Calculations on cubic Sn2MnReO6 in Fm-3m, #225 with PBEsol (remark: doubtful) yield a net magnetization of 0.2 Bohr magnetons per atom.
Calculations on CrNiGe in P63/mmc with PBEsol (remark: not the ground state) yield a density of 8.443 g/cm³, a mean distance to the closest neighbouring atom of 2.406 Å, a lattice parameter a of 4.034 Å, a c lattice constant of 5.117 Å and an average Ni-site bond length (11 nearest neighbors) of 2.550 Å.
With r2SCAN, we obtain for tetragonal Au2Mn in I4/mmm, #139 a density of states within about 0.2 eV of the Fermi energy of 0.321 states/eV per atom, a mean Fermi speed of 8.683 10⁵ m/s, a degree of spin polarisation around EF of -13.04 % and a maximum local spin moment of 4.223 μ_B. Experimentally, it has an ordered moment of 3.5 μB (for Mn).
With PBEsol, we obtain for rhombohedral TiSiC2 in R3m, #160 (R3m order with 38% unlike pairs) a formation enthalpy of -0.1 eV atom⁻¹.
With PBEsol, we obtain for cubic Ni2SiSe4 in Fd-3m, #227 a Poisson's ratio (Hill) of 0.394.
With PBEsol, we obtain for orthorhombic Ba2Sc2S5 in Ima2, #46 a density of 3.647 g/cm³, a mean distance to the closest neighbouring atom of 2.587 Å, a lattice parameter a of 19.36 Å, a length of lattice vector b of 7.202 Å, a c lattice constant of 6.855 Å and an avg. 1NN shell distance (Sc site) of 2.504 Å.
With r2SCAN, we obtain for trigonal Sr3Ag2Zn2P4 in P-3m1, #164 (+2.4% biaxial strain in the (10-10) plane) a c lattice constant of 15.76 Å, a density of 4.800 g/cm³, a mean distance to the closest neighbouring atom of 2.669 Å, a d_min(Ag–first shell) of 2.478 Å, a longest Ag bond length in the first coordination shell of 2.497 Å and a lattice strain Δd/d0 of the (10-10) planes of -1.338 %.
With OFR2, we obtain for orthorhombic Ir2PtNiSi4 in Amm2, #38 a calculated bandgap energy of 0.0 eV.